Calculated properties

According to GGA-PBE, Hg2TeSe (P-4m2) has a D_calc of 7.455 g/cm^3, a mean nearest-neighbor separation of 2.773 angstrom, a mean Se–neighbor distance (4 nearest neighbors) of 2.744 angstrom and a mean Te–neighbor distance (4 nearest neighbors) of 2.861 angstrom.
According to PBE+D3(BJ), a neutral selenium self-interstitial (Seᵢ) in SiSe₂ (Ibam, orthorhombic) (48-atom cell) has a largest atomic shift in the host crystal of 1.150 angstrom.
According to GGA-PBEsol, a neutral interstitial lithium atom (Liᵢ) in wurtzite BN (under +1.5% of biaxial strain in the (0001) plane, 36-atom cell) has a largest atomic shift in the host crystal of 0.114 angstrom.
At the DFT-LDA level, a sheet of Sn₃PbS₂Se₂ shows a computed VBM–CBM gap of 1.04 eV.
At the r2SCAN meta-GGA level, Pb2AlNbO6 (P4/mmm) shows a computed largest energy gap near the Fermi level of 1.109 eV and a computed energy of the lowest unoccupied state relative to the highest occupied state of 1.109 eV.
According to GGA-PBEsol, Sr2PbAl3Ge3H3 (R3) has an atomic volume of 18.8 A^3/atom.
According to r2SCAN meta-GGA, Ti₂TaVO₈ (P1, triclinic) (remark: doubtful: it includes the strain energy of another functional's geometry) has an E_f of -3.11 eV/atom.
At the GGA-PBE level, the (001) surface of rock-salt ScSb (Fm-3m) (8.8 Å film) shows a mean nearest-neighbor separation of 2.893 angstrom, a z_max − z_min of the slab's atomic positions of 6.115 angstrom and a closest atom–atom distance of 2.835 angstrom.
At the PBE0@PBE level, the (11-20) face of wurtzite CdSe (6.4 Å film) shows a computed E_g^dir of 3.288 eV. In experiments on bulk CdSe (hexagonal, P63mc), the band gap is 1.74 eV.
At the r2SCAN meta-GGA level, a neutral copper vacancy defect (VCu) in CuO (P4₂/mmc, tetragonal) (32-atom cell) shows a DOS near E_F (about ±0.4 eV) of 0.514 states/eV per atom.
At the GGA-PBEsol level, an oxygen-for-nitrogen substitution (ON) in Li₅NCl₂ (R-3m, rhombohedral) (1 in 4) shows a unit cell dimension a of 3.605 angstrom, a cell length c of 28.41 angstrom, a mean distance between the dopant and its 8 nearest neighbours of 2.099 angstrom and a volumetric strain based on volume per atom of 0.151 %.
According to GGA-PBEsol, a neutral carbon vacancy defect (VC) (site 1 of 2) in Si₂CGe (P3m1, trigonal) (32-atom cell, from the pure elements) has a formation energy of 1.07 eV.
According to r2SCAN meta-GGA, a neutral Li interstitial in diamond cubic Si (Fd-3m) (54-atom cell) has a largest atomic shift in the host crystal of 0.076 angstrom.
According to PBE0, vacancy-ordered double perovskite Cs₂PtI₆ has a computed largest energy gap near the Fermi level of 1.927 eV and a computed energy of the lowest unoccupied state relative to the highest occupied state of 1.927 eV. As measured, Cs2PtI6 (Fm-3m) has a band gap of 1.3 eV (powder, experimental gap).
At the GFN1-xTB (tight binding) level, a neutral germanium vacancy defect (VGe) (next to 2 Ge and 2 Si) in Si₅Ge₄Sn (Imm2, orthorhombic) (50-atom cell) shows a computed energy of the lowest unoccupied state relative to the highest occupied state of 0.000 eV.
At the GGA-PBEsol level, a lead-for-indium substitution (PbIn) in CuAu-ordered InGaP₂ (1 in 8) shows a unit cell dimension a of 4.003 angstrom, a cell length c of 5.735 angstrom, a mean distance between the dopant and its 4 nearest neighbours of 2.662 angstrom and a volumetric strain based on volume per atom of 1.499 %.
At the WC level, MgHgSi₂S₅O (P1, triclinic) shows an atomic volume of 17.5 A^3/atom.
According to GGA-PBEsol, Sn substituting for Sb in Mg6GaSb (Pmm2) (1 in 4) has an energy of substitution of 0.04 eV.
According to RPBE, a phosphorus-for-sulfur substitution (PS) (next to 1 Cu and 3 Zn) in CuZnS₂ (P3m1, trigonal) (under +2% of biaxial strain in the (0001) plane, 12.5% P) has a DOS near E_F (about ±0.4 eV) of 0.614 states/eV per atom.
At the r²SCAN+D3(BJ) level, a (100) film of MgSiO3 (about 12 Å thick (on the ordered crystal's own axes)) shows an ionization energy of 8.08 eV.
According to GGA-PBE, the (110) face of Si₂SnGe (P4/mmm, tetragonal) (5.4 Å film) (remark: doubtful) has a γ_surf of 0.27 J m⁻².
According to PBE+U+D3(BJ), the (0001) face of InCu₃O₂ (R-3m, rhombohedral) (9.8 Å film) (remark: doubtful: it includes the strain energy of another functional's geometry) has a γ_surf of 0.48 J m⁻².
At the r2SCAN meta-GGA level, AlCu (P4/mmm, tetragonal) (remark: doubtful: the cell and its end members may not have kept one structure) shows a mixing enthalpy (reference states: Al and Cu, both in space group Fm-3m) of -173.6 meV atom⁻¹.
According to vdW-DF2, a neutral hafnium-on-magnesium antisite defect (HfMg) (6-fold site) in Mg₄HfZrO₈ (C2/m, monoclinic) (28-atom cell) (remark: doubtful: the moment doesn't fit the electron count, so bands are partly filled on this k-mesh) has a net spin magnetization integrated over the cell of 1.441 μ_B and a max. atomic spin moment m_s of 0.634 μ_B.